Simulation summary

Q: What does WC give for a two-dimensional (2D) nanosheet of BiGeSbTe4?
A: The calculated band-gap energy is 0.39 eV.

In the lab, Co (cubic close-packed (fcc), nanocrystalline, Fm-3m) shows an ordered moment of 1.8 μB (film, 21.6 nm, for Co, 300 K, SQUID magnetometry).
Q: What does DFT (LDA) give for beta-Co?
A: The mean magnitude of the group velocity on the Fermi surface is 3.820 10⁵ m/s and the maximum site-projected spin moment is 1.595 μ_B.

Task: estimate the DFT (LDA) result for rock-salt NTi (-2% uniaxial strain along [001]).
Answer: minimum optical phonon frequency ω_min at the Γ point (imaginary modes negative) 542.2 1/cm

Task: estimate the DFT-PBEsol result for intermetallic SrZn13 (space group Fm-3c, cubic) (-2% biaxial strain in the (001) plane).
Answer: calculated band-gap energy 0.00 eV